DFT results

Crystal, Symmetry, System, measured, Method, Remark, Result
Zr2TiHfN4, I4/mmm, -, -, LDA, -, density of states within about 0.2 eV of the Fermi level 0.359 states/eV per atom
full-Heusler MnNi₂Al, -, -, -, r²SCAN, -, density of states within about 0.2 eV of the Fermi level 0.668 states/eV per atom; mean Fermi velocity 4.334 10⁵ m/s; spin polarisation near the Fermi level -49.84 %; largest spin moment on one atom 3.730 μB
Zr₂AuCu, #123, -, -, HISS+SOC, doubtful: it relaxed to a cell whose proportions differ from the given one's by over 8%, density of states within about 0.2 eV of the Fermi level 0.783 states/eV per atom; mean Fermi velocity 3.252 10⁵ m/s
TiMoGe, P4/nmm, -, -, LDA, -, density of states within about 0.2 eV of the Fermi level 0.896 states/eV per atom
VWPd2, Cmmm, -, -, rMS-RPBEl, -, density of states within about 0.2 eV of the Fermi level 0.862 states/eV per atom; mean Fermi velocity 3.588 10⁵ m/s
Sc₂Si₃Ge, #166, -, -, r2SCAN+SOC, -, density of states within about 0.2 eV of the Fermi level 0.741 states/eV per atom
Cu₂Au, #71, constrained to the Pd₂Au lattice, -, rSCAN, -, density of states within about 0.2 eV of the Fermi level 0.295 states/eV per atom; mean Fermi velocity 10.07 10⁵ m/s
LaScAl₂, #225, -, -, r²SCAN, -, "density of states within about 0.2 eV of the Fermi level 0.393 states/eV per atom; mean Fermi velocity 4.809 10⁵ m/s; Drude plasma energy (mean over directions) 3.623 eV; resistivity times mean free path, ρλ (mean over directions) 22.52 10⁻¹⁶ Ω m²"
Hf₂RhCu₃, #99, -, -, vdW-DF3-opt1, -, density of states within about 0.2 eV of the Fermi level 0.499 states/eV per atom
RuCoNiAl₃, #156, -, -, optPBE-vdW, -, density of states within about 0.2 eV of the Fermi level 0.485 states/eV per atom
Ta₃B₄, #71, -, -, r2SCAN-L, -, density of states within about 0.2 eV of the Fermi level 0.272 states/eV per atom
NbRuZn, P63/mmc, -, -, vdW-DF-cx, -, density of states within about 0.2 eV of the Fermi level 1.279 states/eV per atom
Sn₂PbSi, #156, constrained to the Sn₂GeSi lattice, -, LDA, -, density of states within about 0.2 eV of the Fermi level 0.172 states/eV per atom
Mo₄SnPN₂, #187, -, -, HSE06, -, density of states within about 0.2 eV of the Fermi level 0.279 states/eV per atom; shear modulus (Hill average) 80.85 GPa; Young's modulus (Hill average) 215.2 GPa; elastic constant C11 366.4 GPa; elastic constant C12 230.5 GPa; elastic constant C13 104.4 GPa
Sc₃Te, #63, -, -, rMS-RPBEl, -, density of states within about 0.2 eV of the Fermi level 1.140 states/eV per atom
CrRh, #51, at 2 GPa, -, HSE06, -, density of states within about 0.2 eV of the Fermi level 0.821 states/eV per atom; mean Fermi velocity 4.399 10⁵ m/s
Sc3Au2Cu, P4/mmm, -, -, HSE06, -, density of states within about 0.2 eV of the Fermi level 0.532 states/eV per atom
HfNbW2C4, Pmm2, -, -, r2SCAN+SOC, -, density of states within about 0.2 eV of the Fermi level 0.376 states/eV per atom
Ti4N, Cmmm, -, -, LDA, -, density of states within about 0.2 eV of the Fermi level 0.734 states/eV per atom
Ca2PdAgP2, P-6m2, -, -, HSE06, -, density of states within about 0.2 eV of the Fermi level 0.157 states/eV per atom
Cu₂Al₃, #139, -, -, LDA, -, density of states within about 0.2 eV of the Fermi level 0.338 states/eV per atom
TiPd2In, Fm-3m, -, -, HISS, -, density of states within about 0.2 eV of the Fermi level 0.629 states/eV per atom; mean Fermi velocity 4.367 10⁵ m/s; shear modulus (Hill average) 40.55 GPa; Young's modulus (Hill average) 112.4 GPa; elastic constant C11 186.0 GPa; elastic constant C12 152.2 GPa
ZrWGeS₆, #156, -, -, MVS, -, density of states within about 0.2 eV of the Fermi level 0.189 states/eV per atom
Rh₃Ag₂Sb, #164, "biaxial ε_∥ = -1.2%, (0001) plane", -, HSE06, -, "density of states within about 0.2 eV of the Fermi level 0.518 states/eV per atom; energy relative to the unstrained cell 4.854 meV/atom; mean in-plane stress, positive in tension -4.357 GPa"
B2 TiAl, Pm-3m, -, -, r²SCAN, -, density of states within about 0.2 eV of the Fermi level 0.957 states/eV per atom; mean Fermi velocity 3.144 10⁵ m/s
TaTiMo2, C2/m, -, -, GGA-PBEsol, -, "density of states within about 0.2 eV of the Fermi level 1.092 states/eV per atom; mean Fermi velocity 4.614 10⁵ m/s; shear modulus (Hill average) 67.37 GPa; Young's modulus (Hill average) 183.0 GPa; Drude plasma energy (mean over directions) 7.206 eV; resistivity times mean free path, ρλ (mean over directions) 5.438 10⁻¹⁶ Ω m²"
WVC₂, #166, constrained to the WTiC₂ lattice, -, HISS+SOC, -, density of states within about 0.2 eV of the Fermi level 0.425 states/eV per atom; mean Fermi velocity 7.123 10⁵ m/s
WNi₄, #87, +2.4% uniaxial deformation along [110], -, AM05, -, "density of states within about 0.2 eV of the Fermi level 0.894 states/eV per atom; energy relative to the unstrained cell 4.597 meV/atom; uniaxial stress, positive in tension 5.693 GPa"
Sc2Pd3Sn2, R3m, -, -, LDA, -, density of states within about 0.2 eV of the Fermi level 0.672 states/eV per atom
TaNbCu₃Ru₃, #99, constrained to the TaNbCu₃Al₃ lattice, -, GGA-PBEsol, -, density of states within about 0.2 eV of the Fermi level 0.785 states/eV per atom
PtNi, #166, -, "Ni0.5Pt0.5 (alloy, Fm-3m): ordered moment = 0.28 μB (for Ni, magnetic diffuse neutron scattering)", GGA-PBEsol, -, density of states within about 0.2 eV of the Fermi level 1.469 states/eV per atom; mean Fermi velocity 3.365 10⁵ m/s; spin polarisation near the Fermi level -64.02 %; largest spin moment on one atom 0.777 μB
Au₂In, #227, -, -, optB88-vdW, -, density of states within about 0.2 eV of the Fermi level 0.479 states/eV per atom